Compound; Symmetry; System; Method; Remark; Atomic volume [Å3/atom]; experimental value
Pt2SSe3; P21/m; -; PBE+D3(BJ); -; 19.3; -
rhombohedral AgBiSe2; R-3m; -; DFT-PBEsol; -; 23.8; volume 24.77 Å³/atom (diffraction)
MgRe4O8; R-3m; -; DFT-PBEsol; -; 11.0; -
Zr2Rh4AlSb; R-3m; (0001) biaxial strain, ε = +1%; MACE-MPA-0 (machine-learned potential); -; 17.0; -
SnZrNb2S8; P3m1; (0001) biaxial strain, ε = +0.8%; GFN1-xTB (tight binding); doubtful: it relaxed to a cell whose proportions differ from the given one's by over 8%; 17.8; -
fcc Mg; -; -; SevenNet-l3i5 (machine-learned potential); -; 23.0; Mg (P63/mmc): volume 23.79 Å³/atom (diffraction)
Hf2ZrTi2N5; Imm2; (100) biaxial strain, ε = -0.8%; MACE-MPA-0 (machine-learned potential); -; 11.0; -
LiPtGa2; Fm-3m; -; SevenNet-0 (machine-learned potential); -; 14.8; volume 13.87 Å³/atom (diffraction)
ScInN2; R-3m; -2.4% biaxial strain in the (0001) plane; DFT-PBE; -; 11.8; -
WMoO6; P21/m; -; DFT (LDA); -; 13.5; -
GeBiInSe4; I-4m2; -; DFT-PBEsol; -; 25.3; -
In4N3As; Amm2; -; DFT (LDA); -; 18.0; -
BAs; Fmm2; -; GFN1-xTB (tight binding); -; 17.6; BAs (F-43m): volume 13.63 Å³/atom (diffraction)
PdAuSn2; P-3m1; -; PET-OMat-S (machine-learned potential); -; 22.2; -
IrMoO5; Amm2; (001) biaxial strain, ε = -1.6%; DFT-PBEsol; -; 12.6; -
hexagonal Li3Sb; P63/mmc; at 1.5 GPa; DFT-PBEsol; -; 18.4; Li3Sb (P63/mmc) at ambient pressure: volume 19.88 Å³/atom (diffraction)
Cd4Mg3ZnTe8; I-4m2; at a pressure of 1.5 GPa; DFT-PBEsol; -; 31.9; -
PtSnV2Se8; P3m1; (0001) biaxial strain, ε = -1%; rev-vdW-DF2; -; 21.9; -
Nb3P; I-42m; at a pressure of 20 GPa; PET-OMat-S (machine-learned potential); -; 15.3; -
Fe; Fm-3m; -; DFT-PBEsol; doubtful; 9.9; volume 11.58 Å³/atom (diffraction)
Mn2Fe3; Fmmm; (001) biaxial strain, ε = -2.4%; DFT-PBEsol; -; 10.3; -
HfWTe8; P422; (001) biaxial strain, ε = -2.25%; DFT-PBE; -; 29.4; -
CeLaRu4; F-43m; at 16 GPa; MACE-MPA-0 (machine-learned potential); -; 17.0; -
ZrTi; P-3m1; -; PET-OMAD-S (machine-learned potential); -; 19.6; -